Formula	Space group	lab value	Method	Result
cerium hexaboride	Pm-3m	C11 = 473 GPa (experiment of Lüthi et al. 1984), C12 = 19 GPa (CsCl-type)	AM05	rigidity modulus μ of the isotropic aggregate 121 GPa; polycrystalline elastic modulus E 296 GPa; effective isotropic Poisson ratio 0.223; C11 503 GPa; C12 16.1 GPa; C13 16.1 GPa
lutecium	P63/mmc	shear modulus = 27.2 GPa (hcp, 300 K), Young's modulus = 68 GPa (polycrystal, 298 K), Poisson's ratio = 0.27, C11 = 86.2 GPa (295 K, measured values compiled by Hearmon), C12 = 32 GPa (single crystal, ultrasonic), C13 = 28 GPa (hcp, single crystal, 300 K)	rev-vdW-DF2	rigidity modulus μ of the isotropic aggregate 34.3 GPa; polycrystalline elastic modulus E 83.7 GPa; effective isotropic Poisson ratio 0.220; C11 96.6 GPa; C12 29.0 GPa; C13 24.1 GPa
CoFe2O4	Imma	CoFe2O4 (Fd-3m): Poisson's ratio = 0.307 (polycrystal, 95% dense, ultrasonic longitudinal and transverse speeds)	BLYP	rigidity modulus μ of the isotropic aggregate 58.4 GPa; polycrystalline elastic modulus E 157 GPa; effective isotropic Poisson ratio 0.343
orthorhombic perovskite scandium orthoaluminate	-	shear modulus = 140 GPa (perovskite, isotropic aggregate)	B3LYP	rigidity modulus μ of the isotropic aggregate 123 GPa; polycrystalline elastic modulus E 311 GPa; effective isotropic Poisson ratio 0.262; C11 449 GPa; C12 154 GPa; C13 128 GPa